First-principles data

rigid-ion Morse (force field) gives TiO2 [P3221] a volume per atom of 19.2 Å3/atom. Experimentally, TiO2 (P42/mnm) has a volume of 10.38 Å³/atom (diffraction).
PBE gives the (11-20) surface of Pb3SSeTe [P3m1] (4.4 Å film) a valence band maximum below the vacuum level of 4.83 eV.
SevenNet-0 (machine-learned potential) predicts that ordered GaP₀.₅Sb₀.₅ [R3m, no. 160] has an E_form of -0.22 eV per atom.
r2SCAN predicts that MnReNi₄In₂ [P4/mmm, no. 123] has a net spin moment of 0.68 μ_B/atom.
LDA gives chalcopyrite silver aluminium diselenide a harmonic mean of the directional hole effective masses of 0.310 m_e and a maximum phonon frequency at Γ (simulation cell) of 359.1 1/cm.
BLYP gives a (11-20) slab of RuIr [P-6m2, no. 187] (8.1 Å film) a DOS within ~0.2 eV of E_F of 1.526 states/eV per atom.
PBE gives a two-dimensional crystal of niobium(IV) selenide (NbSe₂) [P6₃/mmc, no. 194] (2 layers) a DOS within ~0.2 eV of E_F of 0.850 states/eV per atom.
PET-OMAD-S+D3(BJ) (machine-learned potential) predicts that a neutral Ga antisite on the Cu site in chalcopyrite CGSe (32-atom cell, from the pure elements) has a defect formation enthalpy ΔH_f of 1.21 eV.